When the KCO$_2$H(100) surface (space group Cmcm) (slab thickness = 11.7 Å) is calculated with r²SCAN, the γ$_{surf}$ is 0.32 J m⁻².
When the MnRhP(010) surface (space group Pnma) (slab thickness = 7.2 Å) is calculated with HSE (remark: doubtful: it includes the strain energy of another functional's geometry), the γ$_{surf}$ is 1.65 J m⁻².
We ran GGA-PBEsol on the Hf$_4$ZrCo$_5$(110) surface (space group P4/mmm) (slab thickness = 4.4 Å) (remark: doubtful) and found that its magnetic moment per atom is 0.00 Bohr magnetons per atom.
When the Ag$_3$Cu$_2$Al$_3$(11-20) surface (space group P3m1) (slab thickness = 7.1 Å) is calculated with MS-B86bl (remark: doubtful: it includes the strain energy of another functional's geometry), the γ$_{surf}$ is 0.96 J m⁻².
We ran r²SCAN on a neutral Zn vacancy (next to 2 Co) in ZrCoZn4 (space group Pmma) (24-atom cell) and found that its max. displacement of host atoms is 0.366 Å.
When an atomically thin sheet of Hf$_2$VS$_4$Te$_2$ (space group C2/m) (2-layer-thick film) is calculated with HSE06+D3(BJ), the calculated bandgap is 0.00 eV.
When the Ti$_3$InAl$_2$(101) surface (space group P4/mmm) (slab thickness = 8.4 Å) is calculated with GGA-PBEsol, the electronic density of states near the Fermi level (within about 0.2 eV) is 1.154 states/eV per atom.
When Mn$_5$Ge$_3$ (space group Im-3m) is calculated with TM, the electronic density of states near the Fermi level (within about 0.4 eV) is 0.730 states/eV per atom, the DOS spin polarization near E$_F$ is -54.47 % and the highest spin moment of any atom is 1.932 μB. Experiment gives Mn5Ge3 (hexagonal D8_8 (Mn5Si3 type), P63/mcm) an ordered moment of 2.82 μB (single crystal, for Mn, 2 K, isothermal dc magnetization).
We ran GGA-PBEsol on a neutral missing Se atom (VSe) in RbPt$_2$Se$_3$ (space group R-3m) (pure-element reservoirs, 24-atom supercell) and found that its formation energy E$_f$ is 2.73 eV.
We ran GW (G0W0@r2SCAN) on an atomically thin sheet of magnesium telluride (MgTe) (space group R-3m) (1-layer) and found that its calculated E$_g$ (direct) is 5.330 eV. Experimentally, bulk MgTe (F-43m) has a band gap of 3.5 eV (quoted in the Experimental column of Table 1).
When Ti$_3$Ru (space group Fm-3m) is calculated with r2SCAN-L, the magnetic moment per atom is 0.68 Bohr magnetons per atom.
We ran GGA-PBEsol on the V$_2$MnPd$_6$(001) surface (space group C2/m) (slab thickness = 7.7 Å) (remark: doubtful) and found that its electronic density of states near the Fermi level (within about 0.2 eV) is 0.851 states/eV per atom, its DOS spin polarization near E$_F$ is -47.54 % and its highest spin moment of any atom is 3.338 μB.
When Rh$_4$ZnGe$_2$ (space group P4/mmm) is calculated with r²SCAN, the cell length a is 4.143 Å and the unit cell dimension c is 5.833 Å.
When a neutral missing O atom (VO) (next to 1 Mg and 3 Zn) in MgZnO$_2$ (space group P-42$_1$m) (pure-element reservoirs, 32-atom supercell) is calculated with MACE-MPA-0+D3(BJ) (machine-learned potential), the formation energy E$_f$ is 4.79 eV.
When fcc neptunium dihydride is calculated with PBEsol+SOC (remark: not the ground state; doubtful: differences from other cells or methods may come from unequal k-meshes, smearings or other settings), the magnetic moment per atom is 1.11 Bohr magnetons per atom.
We ran HSE on GaGe$_2$Bi (space group I-42d) and found that its electronic density of states near the Fermi level (within about 0.4 eV) is 0.066 states/eV per atom.
We ran SOGGA on the (100) surface of Cs3PtO4 (space group I4/mmm) (10.1 Å film) and found that its electronic density of states near the Fermi level (within about 0.2 eV) is 1.512 states/eV per atom.
We ran v2-sregTM on YCuAs$_2$ (space group C2/m) and found that its electronic density of states near the Fermi level (within about 0.4 eV) is 0.202 states/eV per atom.
When Pt$_3$Ni (space group I4/mmm) is calculated with GGA-PBEsol, the mean atomic volume is 14.0 Å³ per atom.
When Rb2K2OBr2 (space group I4/mmm) is calculated with GGA-PBEsol (remark: without LO-TO splitting), the highest optical phonon frequency at Γ is 260 cm⁻¹.
We ran r²SCAN on the BaSrPtO$_3$(100) surface (space group C2/m) (slab thickness = 12.9 Å) and found that its calculated bandgap is 0.90 eV.
We ran PBEsol+DMFT on Mg3Y2Co2 (space group P2/m) and found that its highest long-lived on-site d-electron moment in the paramagnetic (PM) phase is 0.293 μB, its largest unscreened (instantaneous) d-shell local moment is 1.446 μB and its quasiparticle mass enhancement is 1.349.
We ran GGA-PBEsol on a thin (100)-oriented layer of Nb$_8$V$_2$Mo (thickness t ≈ 8 Å (ordered-cell indices)) and found that its work function φ is 4.05 eV.
When Ca$_6$Sc$_2$N$_2$BiSb$_3$ (space group C2) is calculated with GGA-PBEsol, the calculated bandgap is 0.00 eV.
When a neutral missing Co atom (VCo) (next to 4 Al and 4 Ga) in Co$_3$Ga$_2$Al (space group P4/mmm) (pure-element reservoirs, 24-atom supercell) is calculated with GGA-PBEsol, the formation energy E$_f$ is 0.88 eV.
When BaAu$_3$Ga$_2$ (space group P6/mmm) is calculated with GGA-PBEsol, the electronic density of states near the Fermi level (within about 0.4 eV) is 0.433 states/eV per atom.
We ran GGA-PBEsol on ZrNi$_2$In$_5$ (space group I4/mmm) and found that its mean atomic volume is 18.3 Å³ per atom.
We ran HSE on the V$_2$Ru(11-20) surface (space group P-3m1) (slab thickness = 8.4 Å) and found that its electronic density of states near the Fermi level (within about 0.2 eV) is 0.646 states/eV per atom.
We ran GGA-PBEsol on Sr$_3$Cu$_3$Zn$_8$ (space group Immm) and found that its incompressibility is 39 GPa.
When Re substituting for Mn in Mn2Fe2Co (space group I4/mmm) (1 in 10) is calculated with GGA-PBEsol, the substitution energy is -0.01 eV.
When Nb$_2$Mo$_2$O$_{11}$ (space group R-3m) is calculated with r2SCANh, the calculated largest spacing between adjacent energy levels near the Fermi level is 3.381 eV and the calculated gap between the highest occupied and lowest unoccupied levels is 3.381 eV.
We ran HSE03 on the Cs$_2$MgI$_4$(100) surface (space group I4/mmm) (slab thickness = 11.6 Å) and found that its electron affinity (EA) is 2.41 eV.